SnTe in Pnma
functional: r2SCAN, on the structure from r2SCAN+rVV10
electronic contribution to the dielectric constant (r2SCAN): 20.20
lab value: SnTe (Fm-3m): electronic permittivity = 45

beta-Sb2O3
functional: harmonic phonons in HSE06+D3 (as a correction to r2SCAN+rVV10's)
HSE06 frequency of the softest zone-centre optic mode (negative when imaginary): 15 cm-1
highest Γ-point phonon frequency without LO-TO splitting (HSE06): 728 cm-1
wavenumber of the softest cell-doubling phonon with the HSE06 hybrid functional (negative when imaginary): 23 cm-1
HSE06 most negative phonon frequency (0 if no imaginary modes): 0 cm-1
highest phonon wavenumber from the HSE06 hybrid functional: 736 cm-1
first moment of the normalized HSE06 phonon DOS: 323 cm-1
lab value: highest zone-centre phonon = 683 cm⁻¹ (by Raman scattering)

BaAg2Au3 in P6/mmm
functional: DFT-r2SCAN
average volume per atom: 22.3 A^3/atom

MgAl2GeN4 in I-42m, element: Mg
functional: DFT-PBEsol
site-averaged isotropic chemical shielding of ²⁵Mg: 452.3 ppm
spread of ²⁵Mg's shielding between its sites: 0 ppm

BaHfSi3O9 (10-12) in P-6c2, no. 188
functional: DFT-r2SCAN
surface energy γ: 1.42 J m-2

MgZr2Cu in P4mm, no. 99
functional: r2SCAN, for the best-conducting or the mean polarisation
remark: above a zero of ε1 at 0.60 eV that is too damped to count
lowest plasmon energy ħω_p (highest-conductivity or averaged polarization): 13.73 eV

Hf2CuGe2 (201) in P4/mbm, no. 127
functional: DFT-r2SCAN
work function φ: 4.31 eV

ZrVAs in I4/mmm, no. 139
functional: DFT-r2SCAN
calculated density: 7.14 g cm⁻³
E_hull (compound itself excluded from the hull): -78 meV atom⁻¹
E_coh: 5.39 eV atom⁻¹
density of states at the Fermi energy: 0.52 per eV per atom

Zn2V4O9 in P-1, no. 2
functional: r2SCAN+U
net spin moment: 0.40 μB/atom

Sc3S in Cmcm, no. 63
functional: DFT-r2SCAN
average volume per atom: 20.0 A^3/atom

In5P3S3 in Pmm2, no. 25
functional: HSE06, of the electrons alone, at long wavelengths
birefringence δ: 0.075
refraction index: 2.600

GeSi3Te4 in R3m, no. 160, temperature: 300
functional: Boltzmann equation in the hybrid HSE06
average lattice thermal conductivity at room temperature from the Boltzmann transport equation (HSE06): 4.17 W m⁻¹ K⁻¹
κL along the lowest-κ direction at room temperature (HSE06, BTE): 2.97 W m⁻¹ K⁻¹
κL,max/κL,min at room temperature (HSE06, BTE): 1.60
mean frequency-normalised phonon linewidth at room temperature from HSE06 Boltzmann transport: 1.65 %
HSE06 BTE fraction of phonon thermal conductivity arising from intermode tunneling at room temperature: 4.36 %